compound & space group & system & functional & remark & result & measured \\
\hline
Mo3 S8 Sn1 & #44 & +1.5% equibiaxial strain in (010) & LDA & - & calculated band gap 0.0 eV & - \\
C15 ZrMn2 & Fd-3m & - & GGA-PBE & - & formation energy -0.2 eV/atom & ZrMn2 (P63/mmc): formation enthalpy = -74.1 kJ/mol (powder, high-temperature direct synthesis calorimetry) \\
Li1 N1 Zn1 & #215 & - & GGA-PBEsol & - & mean electron effective mass 0.14 m_e & - \\
Ca2 Fe1 Mo1 Si2 & #115 & at a pressure of 6 GPa & GGA-PBE & - & calculated band gap 0.0 eV & - \\
half-Heusler NiZnSb & - & uniaxially strained by +1% along [111] & GGA-PBEsol & - & density of states within about 0.2 eV of the Fermi level 0.373 states/eV per atom; mean Fermi velocity 8.459 10⁵ m/s; energy relative to the unstrained cell 0.542 meV/atom; uniaxial stress, positive in tension 1.096 GPa & - \\
Co9 Mo1 & #187 & -1.6% equibiaxial strain in (0001) & GGA-PBEsol & - & lattice constant a 2.472 Å; lattice constant c 20.21 Å; density 9.723 g/cm³; mean distance to the nearest neighbour 2.435 Å; shortest distance from Co to its first shell of neighbours 2.427 Å; longest distance from Co to its first shell of neighbours 2.638 Å & - \\
KNbO3 & Pm-3m & -1.2% uniaxial strain along [111] & GGA-PBEsol & without LO-TO splitting & highest zone-center phonon frequency 498 cm-1 & unstrained KNbO3 (cubic, Pm-3m): highest zone-centre phonon = 826 cm⁻¹ (710 K, LO3 mode, IR reflectance) \\
I2 Mg1 & - & sheet & HSE & - & electron affinity 2.4 eV & - \\
TiO2 & Pnma & - & PBEsol+U & - & hole mass (harmonic mean over directions) 2.996 m_e & TiO2 (anatase, I41/amd): hole mass = 0.8 m_e (298 K) \\
Br1 Cs1 P1 Sc1 & #160 & - & GGA-PBE & - & density 3.955 g/cm³; mean distance to the nearest neighbour 2.925 Å; lattice constant a 4.076 Å; lattice constant c 25.28 Å; mean distance from the Cs site to its 6 nearest neighbours 3.587 Å & - \\
Bi1 Mg1 O5 V1 & #14 & - & GGA-PBEsol & doubtful & hole mass (harmonic mean over directions) 3.636 m_e & - \\
Al1 B2 Ga1 P4 & #25 & - & GGA-PBE & doubtful: it includes the strain energy of another functional's geometry & formation energy 0.3 eV/atom & - \\
Fe2 Pb1 Ti2 & #127 & - & GGA-PBE & - & largest spin moment on one atom 1.760 μB & - \\
Zn5S3SeTe & Imm2 & -1% biaxial strain in the (001) plane & HSE & - & calculated smallest direct gap 2.166 eV & - \\
Be2 Cd2 S3 Te1 & #156 & - & MACE-MPA-0 (machine-learned potential) & - & elastic constant C11 62.83 GPa; elastic constant C12 36.73 GPa; elastic constant C13 48.34 GPa; elastic constant C33 138.9 GPa; elastic constant C44 -1.67 GPa & - \\
cubic PbTiO$_3$ & - & optimized from Pm-3m input geometry & r²SCAN & doubtful: it includes the strain energy of another functional's geometry & formation energy -2.5 eV/atom & PbTiO3 (macedonite, P4mm): formation enthalpy = -1198.7 kJ/mol (298.15 K) \\
Co2 Ni1 Pt1 Si4 & #6 & at a pressure of 3 GPa & GFN1-xTB (tight binding) & doubtful: it relaxed to a cell whose proportions differ from the given one's by over 8% & volume 13 Å³/atom & - \\
ZrGeSiO6 & P2 & - & r²SCAN & - & volume 18 Å³/atom & - \\
ordered AlSe$_{0.5}$S$_{0.5}$ & - & sheet & revPBE & doubtful & ionization energy 6.0 eV & - \\
Co4 Ge7 Zr4 & #139 & - & GGA-PBE & - & largest spin moment on one atom 0.000 μB & - \\
Cu6 Pt1 Rh1 & #187 & - & SevenNet-l3i5 (machine-learned potential) & - & volume 13 Å³/atom & - \\
ordered Ge$_{0.25}$Si$_{0.75}$C & #25 & -3% equibiaxial strain in (001) & r²SCAN+rVV10 & - & calculated band gap 0.0 eV & - \\
Al5 In1 N6 & #10 & - & PBEsol0 & - & calculated smallest direct gap 5.423 eV & - \\
Ge1 Pd1 Pt1 Si1 & #26 & - & SevenNet-0 (machine-learned potential) & without LO-TO splitting & highest zone-center phonon frequency 326 cm-1 & - \\